Computed values

According to r²SCAN, Al2B5N4P3 (Imm2) has a lattice parameter along the a axis of 2.827 angstrom, a lattice constant b of 3.007 angstrom, a lattice constant c of 31.62 angstrom, a ρ of 3.176 g/cm3 and a mean NN distance of 1.744 angstrom. At the r²SCAN level, Ba4Ni (Fdd2) shows a lattice parameter along the a axis of 14.90 angstrom, a lattice constant b of 15.24 angstrom, a lattice constant c of 9.129 angstrom, a ρ of 3.895 g/cm3, a mean NN distance of 3.065 angstrom and a maximum distance from Ni to its first-shell neighbors of 3.156 angstrom. At the r²SCAN level, Ir4MgZnAl2 (I4/mmm) shows a lattice parameter along the a axis of 6.033 angstrom, a lattice constant c of 6.016 angstrom, a ρ of 13.84 g/cm3 and a mean NN distance of 2.610 angstrom. At the r²SCAN+rVV10 level, Mo3VSe3Te5 (P3m1) shows a lattice parameter along the a axis of 3.470 angstrom, a lattice constant c of 27.44 angstrom, a ρ of 7.042 g/cm3 and a mean NN distance of 2.624 angstrom. Experimentally, C6H4S4 (P21/c) has a = 7.352, b = 4.018, c = 13.901 Å (single crystal, 290 K, single-crystal X-ray diffraction, on the paper's own axes). At the r²SCAN+D3(BJ) level, α-tetrathiafulvalene (C6H4S4) (P21/c) (at 1 GPa) shows a lattice parameter along the a axis of 7.148 angstrom, a lattice constant b of 3.780 angstrom, a lattice constant c of 13.41 angstrom, a ρ of 1.908 g/cm3, a mean NN distance of 1.306 angstrom and a shortest C–X distance (X in the first shell) of 1.079 angstrom. In experiments on C6H6S6 (P21/c), a = 8.111, b = 6.146, c = 10.242 Å (293 K, X-ray diffraction, on the paper's own axes). According to HSE06+D3, C6H6S6 (P21/c) (+2.4% uniaxial strain along [010]) has a lattice parameter along the a axis of 8.081 angstrom, a lattice constant b of 6.309 angstrom, a lattice constant c of 10.23 angstrom, a ρ of 1.760 g/cm3, a mean NN distance of 1.311 angstrom and a shortest C–X distance (X in the first shell) of 1.084 angstrom. At the r²SCAN level, TaRh5 (Cmmm) shows a lattice parameter along the a axis of 3.849 angstrom, a lattice constant b of 11.50 angstrom, a lattice constant c of 3.862 angstrom, a ρ of 13.51 g/cm3, a mean NN distance of 2.688 angstrom and a shortest Rh–X distance (X in the first shell) of 2.683 angstrom. According to r²SCAN, BaNb5O8 (P4/m) has a lattice parameter along the a axis of 6.623 angstrom, a lattice constant c of 4.119 angstrom, a ρ of 6.709 g/cm3 and a mean NN distance of 2.131 angstrom. At the HSE level, ordered MgS0.125Se0.875 (P3m1) shows a lattice parameter along the a axis of 4.196 angstrom, a lattice constant c of 27.03 angstrom, a ρ of 3.140 g/cm3, a mean NN distance of 2.545 angstrom, a shortest Mg–X distance (X in the first shell) of 2.444 angstrom and a maximum distance from Mg to its first-shell neighbors of 2.580 angstrom. Experimentally, unstrained MgMoN2 (P63/mmc) has a = 2.911, c = 10.55 Å (298 K, diffraction). At the HSE level, MgMoN2 (P63/mmc) (+0.5% uniaxial strain along [11-20]) shows a lattice parameter along the a axis of 2.893 angstrom, a lattice constant c of 10.49 angstrom, a ρ of 6.455 g/cm3, a mean NN distance of 2.111 angstrom, a shortest Mg–X distance (X in the first shell) of 2.144 angstrom and a maximum distance from Mg to its first-shell neighbors of 2.149 angstrom. At the r²SCAN level, AuSi4Sb2 (C2/m) shows a lattice parameter along the a axis of 13.85 angstrom, a lattice constant b of 3.801 angstrom, a lattice constant c of 6.319 angstrom, a ρ of 6.035 g/cm3, a mean NN distance of 2.501 angstrom and a β (conventional cell) of 113.8 degrees. At the r²SCAN level, CdHg4S2Se3 (Imm2) shows a lattice parameter along the a axis of 4.309 angstrom, a lattice constant b of 4.310 angstrom, a lattice constant c of 30.25 angstrom, a ρ of 7.187 g/cm3 and a mean NN distance of 2.622 angstrom. At the r²SCAN level, Sr4O3 (R-3m) (at 4 GPa) shows a lattice parameter along the a axis of 3.654 angstrom, a lattice constant c of 36.52 angstrom, a ρ of 4.701 g/cm3 and a mean first-shell distance at the Sr site of 2.562 angstrom. At the r²SCAN+D3(BJ) level, Sn3S3Se2Te (P3m1) (-0.8% biaxial strain in the (0001) plane) shows a lattice parameter along the a axis of 3.748 angstrom, a lattice constant c of 18.72 angstrom, a ρ of 5.378 g/cm3, a mean NN distance of 2.661 angstrom, a shortest Te–X distance (X in the first shell) of 2.891 angstrom and a maximum distance from Te to its first-shell neighbors of 2.891 angstrom. According to r²SCAN, Pb4BiSbBr2 (P2/m) has a lattice parameter along the a axis of 7.907 angstrom, a lattice constant b of 4.622 angstrom, a lattice constant c of 8.010 angstrom, a ρ of 7.950 g/cm3 and a mean NN distance of 3.198 angstrom. At the r²SCAN level, Ta4C3P (R-3m) shows a lattice parameter along the a axis of 3.199 angstrom, a lattice constant c of 33.40 angstrom, a ρ of 13.30 g/cm3 and a mean NN distance of 2.257 angstrom.